First-principles data

orthorhombic NiCoTi2 in Amm2
functional: r2SCAN meta-GGA
formation energy from the elements: -0.34 eV/atom

cubic PtTmSb in F-43m
functional: DFT (PBEsol)
D(E) averaged from about 0.2 eV below to about 0.2 eV above E_F: 3.202 states/eV per atom
⟨v_F⟩: 0.751 10⁵ m/s
spin polarization P close to the Fermi level: -88.62 %
maximum spin magnetic moment on a single atom: 1.517 μB

rhombohedral In4Ni2Mg in R-3m, (11-20) surface plane, 10.7 Å slab
functional: HSE06 hybrid DFT
remark: doubtful: it includes the strain energy of another functional's geometry
surface energy per unit area: 0.89 J m-2

tetragonal HfTe in P4/nmm, two-dimensional structure, 3-layer slab
functional: r2SCAN+D3(BJ)
cleavage energy E_cl: 0.64 J m-2

tetragonal ZrHf3C2N2 in P4mm, C-site B (B_C) (next to 5 Hf and 1 Zr), on 1 of 8 sublattice sites
functional: optB88-vdW
remark: doubtful: it includes the strain energy of another functional's geometry
substitutional energy: 1.10 eV

tetragonal CoTi2 in I4/mcm, (100) surface plane, 11.6 Å slab
functional: r2SCAN+rVV10
calculated VBM–CBM gap: 0.00 eV
lab value: bulk CoTi2 (Fd-3m): band gap = 0 eV (a metal, no gap)

hexagonal Ga2Mo2C in P63/mmc, C-site O (O_C), 12.5% O doping
functional: DFT (PBEsol)
D(E) averaged from about 0.4 eV below to about 0.4 eV above E_F: 0.419 states/eV per atom

Cu3GeO4, (010)-cut slab, ≈11-Å-thick layer with the outermost O substituted by S, indices in the ordered crystal's lattice basis
functional: HSE06 hybrid DFT
remark: doubtful
E_vac − E_F: 5.67 eV

In6AlPSb6 in P1, Pb substituting for In (site 3 of 3), 1 in 12
functional: DFT-LDA
remark: doubtful
M_tot per cell: 0.000 μB
maximum spin magnetic moment on a single atom: 0.000 μB

TaMoCo5Al in Amm2, neutral H interstitial, 32-atom cell
functional: HSE06 hybrid DFT
spin polarization P close to the Fermi level: 30.64 %
M_tot per cell: 28.83 μB
maximum spin magnetic moment on a single atom: 1.968 μB

triclinic Sc4BBr3Cl2 in P-1, Br-site S (S_Br) (site 1 of 2), on 1 of 9 sublattice sites
functional: r2SCAN meta-GGA
a-axis lattice constant: 3.642 Å
b-axis length: 7.398 Å
lattice parameter c: 8.612 Å
average bond length at the dopant site (4 nearest neighbors): 2.677 Å
lattice volume change on a per-atom basis: -2.271 %

tetragonal AlTi5Sb2 in I4/mcm, (101) surface plane, 11.5 Å slab
functional: HISS
D(E) averaged from about 0.2 eV below to about 0.2 eV above E_F: 0.447 states/eV per atom

fergusonite lutetium niobate in C2/c, (110) surface plane, 4.7 Å slab
functional: DFT (PBEsol)
calculated VBM–CBM gap: 3.95 eV

WMo3Se8 in Imm2, neutral W-on-Mo antisite (site 2 of 2), 24-atom cell
functional: BEEF-vdW
calculated maximum gap around the Fermi energy: 0.940 eV
calculated energy separation between the highest filled and lowest empty states: 0.940 eV

monoclinic Au2Ca5 in C2/c, (001) surface plane, 7.6 Å slab
functional: PET-MAD-S 1.6 (machine-learned potential)
surface energy per unit area: 0.72 J m-2

RhO2 in Pa-3, (110) surface, 5.1 Å film
functional: HSE06 hybrid DFT
D(E) averaged from about 0.2 eV below to about 0.2 eV above E_F: 0.138 states/eV per atom

tetragonal Ni4CoFe5 in P4/m
functional: SevenNet-l3i5 (machine-learned potential)
remark: doubtful: it relaxed to a cell whose proportions differ from the given one's by over 8%
formation energy from the elements: -0.09 eV/atom

M'-yttrium tantalate in P2/c, Ta-site Cu (Cu_Ta), on 1 of 4 sublattice sites
functional: HSE06 hybrid DFT
calculated maximum gap around the Fermi energy: 3.615 eV
calculated energy separation between the highest filled and lowest empty states: 1.471 eV
lab value: YTaO4 (P2/c): optical gap = 5.1 eV (at an unstated temperature, from absorption and luminescence, on a powder)

trigonal Zn8Sc3Y in P3m1, neutral Zn vacancy defect (Vac_Zn) (site 2 of 4), cell size N_atoms = 36
functional: HSE06 hybrid DFT
D(E) averaged from about 0.4 eV below to about 0.4 eV above E_F: 0.564 states/eV per atom

hexagonal Al3NiHf2 in P63/mmc, neutral Ni vacancy defect (Vac_Ni), cell size N_atoms = 36
functional: DFT-LDA
D(E) averaged from about 0.4 eV below to about 0.4 eV above E_F: 0.850 states/eV per atom

tetragonal Pt14FeTi in P4/mmm, neutral Pt vacancy defect (Vac_Pt) (site 4 of 5), 32-atom cell, μ_i = μ_i(pure element)
functional: r2SCAN meta-GGA
defect formation enthalpy ΔH_f: 1.18 eV

tetragonal SnRh2Ti in I4/mmm
functional: PET-MAD-S 1.6 (machine-learned potential)
remark: without LO-TO splitting
top zone-centre optical mode: 235 1/cm

orthorhombic Cu3AgRu2 in Amm2, (110) surface plane, 4.4 Å slab
functional: DFT (PBEsol)
calculated VBM–CBM gap: 0.00 eV

Fe2Co3 in I4/mmm, Ni substituting for Co (8-fold site), 1 in 15
functional: DFT (PBEsol)
substitutional energy: 0.28 eV

SnSeTe in C2/m, (110) surface, 7.6 Å film
functional: DFT (PBEsol)
surface energy per unit area: 0.33 J m-2

CuO2Br, (11-20)-cut slab, thickness: approx. 9 Å, indexing: ordered cell
functional: HSE06 hybrid DFT
remark: doubtful
E_vac − E_F: 6.29 eV

orthorhombic InMoO4 in Cmmm
functional: r2SCAN+rVV10
remark: doubtful
conduction-band effective mass: 1.38 m_0

orthorhombic VYO3
functional: r2SCAN meta-GGA
calculated VBM–CBM gap: 0.26 eV
lab value: band gap = 1.6 eV (orthorhombic distorted perovskite, single crystal, spectroscopic ellipsometry)

BaZn2InSn in P4/nmm, (100) surface, 4.6 Å film
functional: HISS
remark: doubtful: it includes the strain energy of another functional's geometry
surface energy per unit area: 0.74 J m-2

Al6TeSe5, sheet
functional: HSE06@PBE
electron affinity: 2.96 eV

trigonal GaBaGeH in P3m1, neutral Ge self-interstitial (Ge_i), 36-atom cell, μ_i = μ_i(pure element)
functional: DFT-LDA
remark: doubtful: it includes the strain energy of another functional's geometry
defect formation enthalpy ΔH_f: 2.98 eV

trigonal GaTl2LiF6 in P-3m1
functional: r2SCAN+SOC
conduction-band effective mass: 0.67 m_0